| crystal | space group | functional | volume [A^3/atom] | lab value |
|---|---|---|---|---|
| C15 Al2Ca | - | r2SCAN-L | 20.7 | volume 21.49 Å³/atom (diffraction) |
| rhombohedral neodymium aluminum oxide (NdAlO3) | R-3c | r2SCAN+rVV10 | 10.5 | volume 10.69 Å³/atom (diffraction) |
| inverse spinel CuFe2O4 | Imma | DFT-PBE | 10.7 | - |
| olivine-type Cd2GeO4 | Pnma | vdW-DF3-opt2 | 13.9 | volume 13.54 Å³/atom (diffraction) |
| scheelite-type strontium molybdate(VI) | - | DFT (r2SCAN) | 14.6 | volume 14.71 Å³/atom (diffraction) |
| orthorhombic HgBaS2 | Pmc2_1 | PBE0 | 28.4 | volume 27.86 Å³/atom (296 K, diffraction) |
| perovskite potassium trifluoromagnesate | Pm-3m | DFT-PBE | 13.3 | volume 12.67 Å³/atom (diffraction) |
| monoclinic strontium yttrium tantalate (Sr2YTaO6) | P2_1/c | DFT (LDA) | 13.5 | volume 14.04 Å³/atom (293 K, diffraction) |
| orthorhombic PtCe | Cmcm | DFT-PBE | 23.7 | volume 23.78 Å³/atom (diffraction) |
| tetragonal neodymium ditelluride (NdTe2) | P4/nmm | DFT (r2SCAN) | 31.1 | volume 29.30 Å³/atom (diffraction) |
| inverse spinel magnesium ferrite | Imma | DFT-PBEsol | 10.1 | MgFe2O4 (P4122): volume 9.98 Å³/atom (diffraction) |
| Cs2TlAgBr6 | Fm-3m | rev-vdW-DF2 | 34.4 | - |